- Au1 Ga1 Hf1 in F-43m: PBEsol K0 137 GPa
- Ba1 Pb4 S6 Sn1 in C2/m: r2SCAN directional harmonic mean hole mass ⟨1/mh*⟩⁻¹ 0.407 m_0, highest Γ-point phonon frequency of the simulation cell 241.7 cm-1, excess enthalpy over a mechanical mixture of C2/m Ba5SnS6 and C2/m Pb5SnS6 3.655 meV per atom
- LaY4Ag in P4/mmm: r2SCAN mean atomic volume 31.0 A^3/atom
- gamma-CuBr in F-43m, at p = 2 GPa: PBEsol νH 0.417, speed of sound (longitudinal, polycrystalline) 3.774 km s⁻¹, vt (polycrystal) 1.423 km s⁻¹, ΘD (elastic) 173.9 K; vs measured: CuBr (F-43m) at ambient pressure: longitudinal speed of sound 3.33 km/s (single crystal, low temperature, resonant Brillouin scattering), Debye temperature 163 K (from elastic constants, from the elastic constants measured by Hanson et al.)